DFT results

| crystal | symmetry | case | method | remark | result | measured |
|---|---|---|---|---|---|---|
| Zn2SiO4 | Cmc21 | - | r2SCAN | - | volume per atom 8.9 Å3/atom | Zn2SiO4 (R-3): volume = 12.46 Å³/atom (diffraction) |
| HfZr₂N₄ | Cm | - | r2SCAN | - | electron effective mass 0.63 mₑ | - |
| Sc2TiInO | P4/mmm | - | PBEsol | - | magnetic moment per atom 0.05 Bohr magnetons per atom | - |
| BiSbSe3 | P21/m | - | HSE06 | - | volume per atom 31.3 Å3/atom | - |
| AgAlCOCl₄ | P1̄ | - | rVV10 | - | compression modulus 12 GPa | - |
| cobalt monoboride | Pnma | - | MACE-MPA-0 (machine-learned potential) | without LO-TO splitting | ω_max(Γ) 658 cm-1 | - |
| LuSbI₆ | C2 | +2% biaxial strain in the (001) plane, other dimensions held | optB88-vdW | - | elastic strain energy 3.291 meV atom⁻¹; half-trace of the in-plane stress tensor (compression negative) 0.601 GPa | - |
| AgNb₂B₆ | P6/mmm | - | PET-OMAD-S (machine-learned potential) | - | c44 106.0 GPa; ν_H 0.281; longitudinal wave velocity of the polycrystalline aggregate 7.548 km/s; shear sound speed (polycrystalline) 4.169 km/s; Debye temperature from elastic constants 654.9 K | - |
| Mg2Zn3Se4Te | Imm2 | at 8 GPa | r2SCAN | without LO-TO splitting | ω_max(Γ) 377 cm-1 | - |
| Ta₄AlW₅ | P4/mmm | +1% biaxial strain in the (001) plane | TPSS | - | calculated E_gap 0.00 eV | - |
| MgZnSn₂Sb₄ | I4̄ | at 4.5 GPa | r2SCAN | - | a-axis lattice constant 6.239 angstrom; cell length c 12.52 angstrom; density ρ 5.550 g cm⁻³; average nearest-neighbor distance 2.642 angstrom; mean Mg-site bond distance (CN = 4) 2.712 angstrom | - |
| Al₂In₂AsSb₃ | C2 | - | PBEsol | - | compression modulus 51 GPa | - |
| Pt₂Pd₃ | I4/mmm | +1% biaxial strain in the (110) plane | r2SCAN | without LO-TO splitting | ω_max(Γ) 199 cm-1 | - |
| V₄WRu | Cmmm | -3% biaxial strain in the (001) plane, other dimensions held | r2SCAN | - | average nearest-neighbor distance 2.517 angstrom; minimum distance from W to its nearest neighbors 2.536 angstrom; longest W–neighbour distance in the first coordination sphere 2.584 angstrom | - |
| MoSn₂Se₆ | C2/m | - | rVV10 | - | compression modulus 38 GPa | - |
| YZnGa₂Al₄ | P4/mmm | - | PBEsol | - | near-Fermi-level density of states (DOS, window half-width ≈ 0.2 eV) 0.458 states/eV per atom; c11 106.9 GPa; c12 63.74 GPa; c13 65.44 GPa; c33 93.41 GPa; c44 -2.63 GPa | - |
| SrZrCu₂Zn₂ | P3̄m1 | - | PET-OMAD-S (machine-learned potential) | - | formation enthalpy -0.20 eV per atom | - |
| potassium azide | R3̄m | - | LDA | without LO-TO splitting | ω_max(Γ) 2131 cm-1 | KN3 (I4/mcm): highest zone-centre phonon = 2002 cm⁻¹ (infrared) |
| Al₃AsSb₂ | P3m1 | - | PBEsol | - | formation enthalpy -0.18 eV per atom | - |
| Ag₄Si | I4̄2m | - | SOGGA | doubtful: it includes the strain energy of another functional's geometry | formation enthalpy 0.07 eV per atom | - |
| LuSb₂O₄Cl | P4/mmm | - | PBEsol | - | c13 36.15 GPa; c33 104.3 GPa; c44 30.44 GPa; ν_H 0.266; longitudinal wave velocity of the polycrystalline aggregate 4.621 km/s; shear sound speed (polycrystalline) 2.608 km/s | - |
| ScBrI₂ | Cm | - | LDA | without LO-TO splitting | ω_max(Γ) 343 cm-1 | - |
| ScRuSi | P6̄2m | - | LDA | - | near-Fermi-level density of states (DOS, window half-width ≈ 0.2 eV) 0.297 states/eV per atom | - |
| Cd₃ZnS₃Te | Pm | -0.5% biaxial strain in the (010) plane | HSE06 | - | calculated direct band gap 1.750 eV; elastic strain energy 0.352 meV atom⁻¹; half-trace of the in-plane stress tensor (compression negative) -0.428 GPa | - |
| orthorhombic perovskite lanthanum yttriate | - | at 6 GPa | HSE06 | - | calculated E_gap 6.36 eV | - |
| Sc2Al3 | P4/m | - | PBEsol | - | compression modulus 82 GPa | - |
| RaSr₂Se₃ | P3̄m1 | -1% biaxial strain in the (11-20) plane | vdW-DF2 | - | volume per atom 35.5 Å3/atom | - |
| Ba₂HFCl₂ | P4̄m2 | - | PBEsol | - | compression modulus 44 GPa | - |
| InNi2Sn | P4/mmm | on the lattice of PdNi2Sn | r2SCAN | - | magnetic moment per atom 0.00 Bohr magnetons per atom | - |
| In₃AsS₂ | Immm | - | revTPSS | - | near-Fermi-level density of states (DOS, window half-width ≈ 0.2 eV) 0.265 states/eV per atom | - |
| delafossite PdCoO₂ | - | +0.5% uniaxial strain along [0001] | PBEsol | - | near-Fermi-level density of states (DOS, window half-width ≈ 0.2 eV) 0.168 states/eV per atom; average band velocity magnitude at E_F 5.107 10⁵ m/s; free-carrier plasma energy averaged over all directions 3.540 eV; bare in-plane plasma frequency ω_p,ab 4.327 eV; direction-averaged ρλ 22.55 10⁻¹⁶ Ω m²; ρ_0λ within the basal plane 15.11 10⁻¹⁶ Ω m² | unstrained PdCoO2 (R-3m): plasma energy = 0.285 eV (single crystal, along c, 295 K, polarized reflectance), plasma energy = 4.09 eV (single crystal, in the basal plane, Drude fit to the optical conductivity) |
| Al2NP | P-4m2 | - | PBEsol | - | compression modulus 127 GPa | - |